First-principles data

When Ba4Ga3Pb (Pmm2) (on the lattice of Ba4Ga3Ge) is calculated with WC, the D(E) averaged from about 0.2 eV below to about 0.2 eV above EF is 0.983 states/eV per atom.
When BaAl2O4 (P6322) (+2.4% uniaxial strain along [0001]) is calculated with HSE, the volume is 15.1 Å³ per atom. Experimentally, unstrained BaAl2O4 (P6322) has a volume of 14.88 Å³/atom (diffraction).